{"formula": "MgHgTe2", "sg": "No. 122", "xc": "r2SCAN+rVV10", "average volume per atom [A^3/atom]": 34.0}
{"formula": "Pd2AgHg", "sg": "No. 139", "xc": "DFT-PBEsol", "rigidity modulus [GPa]": 42, "Young modulus [GPa]": 115}
{"formula": "MoGa5", "sg": "No. 140", "xc": "DFT (r2SCAN)", "average volume per atom [A^3/atom]": 17.8}
{"formula": "Ca2AuBi", "sg": "No. 11", "xc": "DFT (r2SCAN)", "average volume per atom [A^3/atom]": 28.5}
{"formula": "phosphorus oxynitride (PON)", "sg": "No. 19", "case": "(001)-oriented surface", "xc": "DFT (r2SCAN)", "surface energy per unit area [J/m^2]": 1.05}
{"formula": "Ag2Be7Te8", "sg": "No. 115", "xc": "r2SCAN+rVV10", "B_0 [GPa]": 61}
{"formula": "Li2AuTaTe4", "sg": "P-42m", "case": "temperature: 300", "xc": "hybrid DFT (HSE06)", "HSE06 κ_ph(300 K) along the crystallographic c axis from the Peierls–Boltzmann equation [W/m·K]": 4.03}
{"formula": "CoAuO2", "sg": "R-3m", "case": "wavelength: 530, thickness: 600, diameter: 10, bias: 0.5, gap: HSE06, bands: semilocal", "xc": "a photodiode's simulation (drift-diffusion, with HSE06's gap and AMSET on r2SCAN+U's bands)", "photodiode 3 dB bandwidth [GHz]": 35.02, "QE (λ = 530 nm) [%]": 100, "efficiency-bandwidth product [GHz]": 35.02, "saturation photocurrent density [A/cm²]": 3257.3}
{"formula": "Sc3Pd7Au2", "sg": "No. 123", "xc": "r2SCAN+rVV10", "B_0 [GPa]": 168}
{"formula": "Fe2WO6", "sg": "P42/mnm", "xc": "r2SCAN+U", "average volume per atom [A^3/atom]": 10.7, "experimental value": "Fe2WO6 (Pbcn): volume = 10.59 Å³/atom (diffraction)"}
{"formula": "skutterudite nickel triphosphide", "xc": "DFT (r2SCAN)", "calculated VBM–CBM gap [eV]": 0.00}
{"formula": "Ca6LaPt3 (10-12)", "sg": "No. 186", "xc": "DFT (r2SCAN)", "surface energy per unit area [J/m^2]": 0.71}
{"formula": "scandium monosilicide (ScSi)", "sg": "No. 62", "xc": "DFT (r2SCAN)", "B_0 [GPa]": 107}
{"formula": "Cu2HgTiSe4", "sg": "P-42m", "case": "(111) surface", "xc": "DFT (r2SCAN)", "surface energy per unit area [J/m^2]": 0.41}
{"formula": "Tm9Cr3Sb4O28", "sg": "No. 3", "case": "temperature: 300", "xc": "Boltzmann equation in r2SCAN+U", "remark": "without scattering by spins", "r2SCAN+U direction-averaged lattice thermal conductivity κ_L at 300 K [W/m·K]": 1.58, "lattice thermal conductivity along the least conductive direction at 300 K (BTE, r2SCAN+U) [W/m·K]": 1.27, "ratio of κ_ph along the most conductive direction to that along the least conductive (300 K, Boltzmann equation, r²SCAN+U)": 1.52}
{"formula": "Fe7Ge3S13", "sg": "No. 9", "xc": "DFT (r2SCAN)", "rigidity modulus [GPa]": 19, "Young modulus [GPa]": 49}
{"formula": "SnGeS2", "sg": "No. 26", "xc": "r2SCANh", "average volume per atom [A^3/atom]": 23.7}
{"formula": "Nd2PdPtO5", "sg": "P2/m", "case": "temperature: 300", "xc": "Boltzmann equation in PET-OMat, on a structure that the potential relaxed and DFT didn't", "relative coherence contribution to the lattice thermal conductivity at 300 K (BTE, machine-learned potential) [%]": 4.99, "Γ_4ph/Γ_total of heat-carrying modes (300 K, BTE, ML potential) [%]": 6.1, "MFP below which phonons contribute 50% of κ_lat at 300 K (ML potential, BTE) [nm]": 38.1, "MLIP lattice thermal conductivity in the a direction at 300 K from the phonon BTE [W/m·K]": 4.89, "lattice thermal conductivity κ_b at 300 K from BTE calculations with an ML potential [W/m·K]": 6.83, "lattice thermal conductivity along [001] at 300 K obtained by solving the BTE with MLIP force constants [W/m·K]": 5.37}
{"formula": "Zn3BeSe4", "sg": "P-43m", "xc": "Slack's formula on r2SCAN's elastic constants", "lattice thermal conductivity estimated with the Slack equation at 300 K [W/m·K]": 5.1}
{"formula": "AgScSe2", "sg": "No. 160", "case": "element: Ag", "xc": "r2SCAN+rVV10, harmonic", "r2SCAN+vdW rms vibrational amplitude of Ag per Cartesian direction at 298 K [Å]": 0.2}
{"formula": "EuTa2WS6", "sg": "Amm2", "case": "temperature: 300", "xc": "Boltzmann equation in PET-OMat, on a structure that the potential relaxed and DFT didn't", "Γ_4ph/Γ_total of heat-carrying modes (300 K, BTE, ML potential) [%]": 8.4, "MFP below which phonons contribute 50% of κ_lat at 300 K (ML potential, BTE) [nm]": 51.6, "MLIP lattice thermal conductivity in the a direction at 300 K from the phonon BTE [W/m·K]": 1.99, "lattice thermal conductivity κ_b at 300 K from BTE calculations with an ML potential [W/m·K]": 10.12, "lattice thermal conductivity along [001] at 300 K obtained by solving the BTE with MLIP force constants [W/m·K]": 11.46}
{"formula": "Ti3VRu", "sg": "No. 160", "xc": "DFT (r2SCAN)", "E_f [eV per atom]": -0.35}
{"formula": "VSO5", "sg": "P4/n", "case": "temperature: 300", "xc": "Boltzmann equation in PET-OMat, on a structure that the potential relaxed and DFT didn't", "mean lattice thermal conductivity κ_L at 300 K (BTE, machine learning potential) [W/m·K]": 6.65, "κ_L along the highest-κ_L direction (BTE, MLIP, 300 K) [W/m·K]": 8.36, "lattice contribution to the thermal conductivity at 300 K, minimized over direction (Boltzmann equation, ML interatomic potential) [W/m·K]": 3.23, "κ_L anisotropy (max/min) at 300 K from the phonon BTE with an ML potential": 2.59, "average lattice thermal conductivity without isotope scattering at 300 K from the Boltzmann transport equation with a machine-learned interatomic potential [W/m·K]": 6.68, "mode-averaged relative phonon linewidth ⟨Γ/ω⟩ (MLFF + BTE, 300 K) [%]": 1.65}
{"formula": "NaCuO2", "sg": "Pnma", "case": "temperature: 300", "xc": "r2SCAN+U", "lattice thermal conductivity along the most conductive direction at 300 K (BTE, r2SCAN+U) [W/m·K]": 33.00, "average κ_L at 300 K without isotope scattering (r2SCAN+U, phonon BTE) [W/m·K]": 13.81, "four-phonon scattering fraction for heat-carrying modes at 300 K from the Boltzmann transport equation with r2SCAN+U [%]": 12.8, "Λ_50 (r2SCAN+U phonon BTE, 300 K) [nm]": 19.0, "κ_ph,a (300 K, r2SCAN+U BTE) [W/m·K]": 3.64, "lattice contribution to the thermal conductivity along b at 300 K (Peierls–Boltzmann equation, r2SCAN with a Hubbard U correction) [W/m·K]": 33.00}
{"formula": "Be3PoTe2", "sg": "No. 156", "xc": "r2SCAN+rVV10", "average volume per atom [A^3/atom]": 23.3}
{"formula": "orthorhombic Y2TiO5", "sg": "No. 62", "case": "temperature: 300", "xc": "DFT (r2SCAN)", "c-axis phonon thermal conductivity κ_ph at T = 300 K (Boltzmann transport equation, r²SCAN meta-GGA) [W/m·K]": 6.47}
{"formula": "Mn3Fe", "sg": "No. 223", "xc": "DFT (r2SCAN)", "B_0 [GPa]": 77}
{"formula": "K2Li2SrBi2", "sg": "No. 166", "xc": "HSE06+D3", "calculated VBM–CBM gap [eV]": 1.04}
{"formula": "Ga3AlO6", "sg": "R-3", "xc": "DFT (r2SCAN)", "E_f [eV per atom]": -2.34}
{"formula": "RbAgCdTe2", "sg": "No. 66", "xc": "HSE06+D3", "average volume per atom [A^3/atom]": 30.1}
{"formula": "MoCrC2 (20-23)", "sg": "No. 187", "case": "spin-unpolarized", "xc": "DFT (r2SCAN)", "surface energy per unit area [J/m^2]": 3.31}
{"formula": "CsGaP", "sg": "No. 71", "xc": "DFT (r2SCAN)", "B_0 [GPa]": 16}